{"compound": "AcB6O18Ra6Tm", "space_group": "R-3, #148", "method": "r2SCAN meta-GGA", "volume per atom [Å^3/atom]": 15.7}
{"compound": "AuO4Pd3", "space_group": "Cmmm, #65", "method": "r2SCAN meta-GGA", "volume per atom [Å^3/atom]": 13.1}
{"compound": "GaIn3Sb4", "space_group": "P-43m, #215", "method": "r2SCAN+rVV10", "volume per atom [Å^3/atom]": 33.0}
{"compound": "Na2InGaGe4", "space_group": "Cc", "method": "r2SCAN meta-GGA", "volume per atom [Å^3/atom]": 22.3}
{"compound": "Ba2AuP", "space_group": "Fm-3m", "method": "r2SCAN+rVV10", "volume per atom [Å^3/atom]": 29.9}
{"compound": "AsB4P3", "space_group": "I-42m, #121", "method": "HSE06 hybrid DFT", "volume per atom [Å^3/atom]": 12.0}
{"compound": "O16ScTi4TlZr3", "space_group": "P1, #1", "method": "r2SCANh", "volume per atom [Å^3/atom]": 16.4}
{"compound": "Cs5NiO4", "space_group": "P21/c, #14", "method": "r2SCAN+U", "volume per atom [Å^3/atom]": 26.0}
{"compound": "Se4Tl2Zn3", "space_group": "P2/c, #13", "method": "r2SCAN meta-GGA", "volume per atom [Å^3/atom]": 25.7}
{"compound": "Ge4MoO11", "space_group": "P-1", "method": "DFT (PBEsol)", "volume per atom [Å^3/atom]": 9.8}
{"compound": "IrSe3Si", "space_group": "P-31m, #162", "method": "r2SCAN+rVV10", "volume per atom [Å^3/atom]": 22.0}
{"compound": "F12Fe2KLi2Rb3", "space_group": "Pn-3m, #224", "method": "r2SCAN meta-GGA", "volume per atom [Å^3/atom]": 13.5}
{"compound": "As2I12Mg3", "space_group": "P622, #177", "method": "HSE06 hybrid DFT", "volume per atom [Å^3/atom]": 69.6}
{"compound": "LiMnF3", "space_group": "R-3", "method": "r2SCAN+U", "volume per atom [Å^3/atom]": 11.1}
{"compound": "AlNbO6Ti", "space_group": "Pc, #7", "method": "BEEF-vdW", "volume per atom [Å^3/atom]": 10.8}
{"compound": "LuMgCrO4", "space_group": "Imma", "method": "r2SCAN meta-GGA", "volume per atom [Å^3/atom]": 11.9}
{"compound": "AlIn8", "space_group": "I4/mmm, #139", "method": "r2SCAN meta-GGA", "volume per atom [Å^3/atom]": 25.3}
{"compound": "YTe2", "space_group": "P4/nmm", "method": "r2SCAN+rVV10", "volume per atom [Å^3/atom]": 28.9}
{"compound": "Bi2Ca3Te6", "space_group": "P2/m, #10", "method": "r2SCAN+rVV10", "volume per atom [Å^3/atom]": 34.5}
{"compound": "CuBe7B2", "space_group": "P4mm", "method": "r2SCAN meta-GGA", "volume per atom [Å^3/atom]": 8.2}
{"compound": "Mn3Cu2As3", "space_group": "I4/mmm", "method": "r2SCAN meta-GGA", "volume per atom [Å^3/atom]": 16.1}
{"compound": "B2 RhSc", "space_group": "Pm-3m, #221", "method": "r2SCAN meta-GGA", "volume per atom [Å^3/atom]": 16.5, "experiment": "volume 16.45 Å³/atom (diffraction)"}
{"compound": "Fe2Ga5Ge", "space_group": "P-1", "method": "r2SCAN meta-GGA", "volume per atom [Å^3/atom]": 16.9}
{"compound": "beryllium oxide", "space_group": "P63mc, #186", "method": "r2SCAN meta-GGA", "volume per atom [Å^3/atom]": 6.8, "experiment": "BeO (P42/mnm): volume 6.97 Å³/atom (diffraction)"}
{"compound": "Al2As2Fe2O9", "space_group": "Pbam, #55", "method": "r2SCAN+U", "volume per atom [Å^3/atom]": 12.4}
{"compound": "USi3", "space_group": "Pm-3m", "method": "r2SCAN meta-GGA", "volume per atom [Å^3/atom]": 16.3, "experiment": "volume 16.44 Å³/atom (diffraction)"}
{"compound": "Co4Cr2O9", "space_group": "P-3c1, #165", "method": "r2SCAN meta-GGA", "volume per atom [Å^3/atom]": 8.8}
{"compound": "AlAs2O6V", "space_group": "R3, #146", "method": "r2SCAN+rVV10", "volume per atom [Å^3/atom]": 12.8}
{"compound": "Fe6O7", "space_group": "P21/c", "method": "r2SCAN+U", "volume per atom [Å^3/atom]": 10.2}
{"compound": "bismuth niobate", "space_group": "P2/c, #13", "method": "r2SCAN+rVV10", "volume per atom [Å^3/atom]": 13.1, "experiment": "BiNbO4 (P-1): volume 13.55 Å³/atom (diffraction)"}
{"compound": "ReB2-type ruthenium diboride", "method": "HSE06+D3", "volume per atom [Å^3/atom]": 8.5, "experiment": "RuB2 (Pmmn): volume 8.97 Å³/atom (diffraction)"}
{"compound": "MgSe3Zn2", "space_group": "Cc, #9", "method": "r2SCAN meta-GGA", "volume per atom [Å^3/atom]": 23.9}